First-principles data

the Sc-Zn-Al compound Sc₂ZnAl (P4/mmm, No. 123) ((110) biaxial strain, ε = +2%) was studied in r²SCAN, where its density of states within about 0.2 eV of the Fermi level equals 0.591 states/eV per atom, its mean Fermi velocity equals 3.839 10⁵ m/s, its energy relative to the unstrained cell equals 8.880 meV/atom and its mean in-plane stress, positive in tension equals 3.557 GPa.
Within GGA-PBEsol, HgCu₂SiSeS₂Te (Cm, No. 8) (-0.5% [100] uniaxial strain) (remark: without LO-TO splitting) is found to have a highest zone-center phonon frequency of 444 cm-1.
Within SCAN+rVV10, reidite (zirconium orthosilicate) is found to have a volume of 10 Å³/atom. Experimentally, it has a volume of 9.81 Å³/atom (diffraction).
AuSbO₄ (I-4, No. 82) was studied in GGA-PBEsol, where its lowest optical phonon at the zone centre (negative if imaginary) equals 149.4 cm⁻¹.
HfWCu4 (F-43m) was studied in HSE (remark: doubtful), where its volume equals 14 Å³/atom.
Hg₅MgSe₄Te₂ (P3m1, No. 156) ((0001) biaxial strain, ε = +2%) was studied in GGA-PBEsol (remark: without LO-TO splitting), where its highest zone-center phonon frequency equals 235 cm-1.
Within MEAM (force field), B20 PtAl (P213) (+3.6% uniaxial strain along [111]) is found to have a volume of 15 Å³/atom.
potassium thallium sulfide (KTlS₅) (Cm, No. 8) was studied in r²SCAN, where its mean distance from the K site to its 10 nearest neighbours equals 3.507 Å.
MgSr₅N₂Sb₂ (I4/mmm, No. 139) was studied in PET-OMat-S+D3(BJ) (machine-learned potential), where its volume equals 25 Å³/atom.
the Ca-In compound Ca₂In (I4/mmm, No. 139) was studied in r²SCAN, where its density of states within about 0.2 eV of the Fermi level equals 0.608 states/eV per atom, its mean Fermi velocity equals 6.191 10⁵ m/s, its Drude plasma energy (mean over directions) equals 4.820 eV, its Drude plasma energy (in the basal plane) equals 4.713 eV, its Drude plasma energy (along c) equals 5.027 eV and its resistivity times mean free path, ρλ (mean over directions) equals 15.75 10⁻¹⁶ Ω m².
Within DFT-LDA, Sn₂ZrS₂Se₄ (P3m1, No. 156) (+1.2% [0001] uniaxial strain) is found to have a calculated band gap of 0.3 eV.
the Mo-Ag-Cu compound Mo₂Ag₂Cu (I4mm, No. 107) (+0.8% [001] uniaxial strain) was studied in r²SCAN (remark: without LO-TO splitting), where its highest zone-center phonon frequency equals 219 cm-1.
rubidium lithium titanium fluoride (RbLiTiF₆) (P312, No. 149) was studied in SCAN+rVV10, where its formation energy equals -3.6 eV/atom.
NbHf₃C₂N₂ (Pmm2, No. 25) was studied in GGA-PBEsol, where its bulk modulus equals 276 GPa.
chromium iron cobalt silicide (CrFeCoSi) (F-43m, No. 216) was studied in MACE-MPA-0 (machine-learned potential), where its volume equals 11 Å³/atom.
niobium molybdenum silicide (NbMo₄Si) (Amm2, No. 38) was studied in r²SCAN, where its volume equals 15 Å³/atom.
Ag2Mg2In2TeSe5 (P1) was studied in r²SCAN, where its lowest optical phonon at the zone centre (negative if imaginary) equals 30.95 cm⁻¹.
TeP2O6F2 (P-3) (-1% biaxial strain in the (0001) plane) was studied in HSE06+BSE, where its binding energy of the lowest direct exciton equals 1.047 eV, its energy of the lowest bright exciton equals 4.177 eV and its refractive index at 589 nm with excitons equals 1.924.
Within GGA-PBEsol, Cr2ZnB (P63/mmc) (remark: without LO-TO splitting) is found to have a highest zone-center phonon frequency of 766 cm-1.
Within GGA-PBEsol, GaAl4As5 (I-4m2) is found to have a calculated smallest direct gap of 1.337 eV.
barium calcium zinc silicide (BaCaZn₂Si₂) (P-3m1, No. 164) was studied in PET-OMAD-S (machine-learned potential), where its volume equals 23 Å³/atom.
magnesium lead tin selenide (MgPb₃Sn₂Se₆) (P3m1, No. 156) was studied in HSE, where its calculated band gap equals 0.3 eV.
BaO (F-43m) was studied in rigid-ion Morse (force field), where its volume equals 29 Å³/atom.
In₂GaBAs₄ (P3m1, No. 156) was studied in GGA-PBEsol, where its lowest optical phonon at the zone centre (negative if imaginary) equals 32.52 cm⁻¹.